Within DFT (r2SCAN), Ba2CaHf3O9 (#164) is found to have a mean atomic volume of 14.3 Å³/atom.

CsTe2O6 (#166) was studied in DFT-PBEsol, where its mean atomic volume equals 15.8 Å³/atom. In experiments on it, the volume is 15.55 Å³/atom (298 K, diffraction).

Within EAM (force field), face-centered cubic Na is found to have a mean atomic volume of 43.2 Å³/atom. As measured, Na (Im-3m) has a volume of 39.49 Å³/atom (293 K, diffraction).

Within PBE+U, Mn4Nb2O9 (#165) is found to have a mean atomic volume of 12.2 Å³/atom. In the lab, it shows a volume of 11.74 Å³/atom (diffraction).

anti-NiAs-type NbN was studied in DFT (r2SCAN), where its mean atomic volume equals 10.7 Å³/atom. When NbN (P63/mmc) is measured, the volume is 10.55 Å³/atom (diffraction).

In2GaAlSb4 (Pmm2) (-1.5% uniaxial strain along [010]) was studied in DFT-PBEsol, where its mean atomic volume equals 31.5 Å³/atom.

Within DFT-PBE, In3NPAs (P3m1) (+4.5% biaxial strain in the (0001) plane) is found to have a mean atomic volume of 25.3 Å³/atom.

Within DFT-PBE, InGaAlP3 (#44) is found to have a mean atomic volume of 22.7 Å³/atom.